Benchmark for U2Pd2In (P4/mbm)

Lattice constant c
- calculated, GGA-PBEsol: 3.771 Å
- measured: 3.752 Å (tetragonal U3Si2-type, single crystal, diffraction)

Lattice constant a
- calculated, GGA-PBEsol: 7.463 Å
- measured: 7.637 Å (tetragonal U3Si2-type, single crystal, diffraction)

Band gap
- calculated, OFR2: 0.00 eV
- calculated, SOGGA: 0.00 eV
- calculated, PBEsol+SOC: 0.00 eV
- calculated, r2SCAN meta-GGA: 0.00 eV
- calculated, GGA-PBEsol: 0.00 eV
- measured: 0 eV (a metal, no gap)